Calculated properties

When Si6CSn5 (C2) is calculated with PET-OMAD-S (machine-learned potential), the E_form is 0.23 eV atom⁻¹.

We ran SevenNet-0 (machine-learned potential) on cubic Li3PO4 (#215) and found that its atomic volume is 16.4 Å³ per atom. As measured, Li3PO4 (Pnma) has a volume of 9.89 Å³/atom (diffraction).

We ran OFR2 on rhombohedral CaHfO3 (#148) and found that its atomic volume is 13.3 Å³ per atom.

We ran SevenNet-0 (machine-learned potential) on CuPtF6 (R-3) (+2% uniaxial strain along [0001]) (remark: without LO-TO splitting) and found that its ω_max(Γ) is 514 cm-1.

We ran DFT-PBEsol on RbLi2SeCl (I4mm) (remark: without LO-TO splitting) and found that its ω_max(Γ) is 414 cm-1.

When tetragonal NiCu4 (#87) is calculated with DFT-HSE06, the E_form is 0.05 eV atom⁻¹.

We ran DFT-PBEsol on tetragonal Mg3Sc4Al (#123) and found that its calculated E_gap is 0.00 eV.

When tetragonal LaHf2Ga2 (#139) is calculated with DFT-r2SCAN, the atomic volume is 23.3 Å³ per atom.